Calculated properties

SrSnO3 (P4/mbm), -0.75% biaxial strain in the (001) plane by PBE => orientationally averaged effective hole mass (harmonic average) 1.017 mₑ, strain-induced change in total energy 1.363 meV/atom, half-trace of the in-plane stress tensor (compression negative) -1.885 GPa
Na4ZrCO6 (C2) by PBE => lattice parameter a 11.14 Å, unit-cell parameter b 6.020 Å, unit-cell parameter c 6.304 Å, mass per unit volume 2.734 g/cm3, average nearest-neighbour interatomic distance 1.832 Å, lattice angle β of the conventional cell 123.2 deg
niobium(V) oxide (Nb2O5) (Pmmn), +2.25% biaxial strain in the (010) plane by LDA => volume per atom 13.9 Å³ per atom [experimental value: unstrained Nb2O5 (C2/c): volume = 11.91 Å³/atom (diffraction)]
cubic lithium iodide by PBE => theoretical Eg 4.24 eV [experimental value: band gap = 6.1 eV (NaCl structure)]